Computed values

Co4Au (I4/m), spins ferromagnetic | PBEsol | formation energy 0.13 eV per atom
NbHfSr₂Se₆ (P4/mmm) | r2SCAN | formation energy -1.46 eV per atom
Cs2ZnSi (Cmcm) | optB88-vdW | formation energy -0.09 eV per atom
NbMoTe4 (P-3m1) | r2SCAN+rVV10 | formation energy -0.40 eV per atom
Cs₆O₂ClBr (Cmmm) | r2SCAN | formation energy -1.52 eV per atom
B2 FeAl | r2SCAN (remark: doubtful: it relaxed to a cell whose proportions differ from the given one's by over 8%) | formation energy -0.17 eV per atom; vs observed: formation enthalpy = -50 kJ/mol (thermochemical measurement)
Cd₂Zn₂SSe₃ (P-42₁m) | LDA (remark: doubtful: it includes the strain energy of another functional's geometry) | formation energy -0.58 eV per atom
BiInO₂ (C2/c) | PBEsol | formation energy -1.20 eV per atom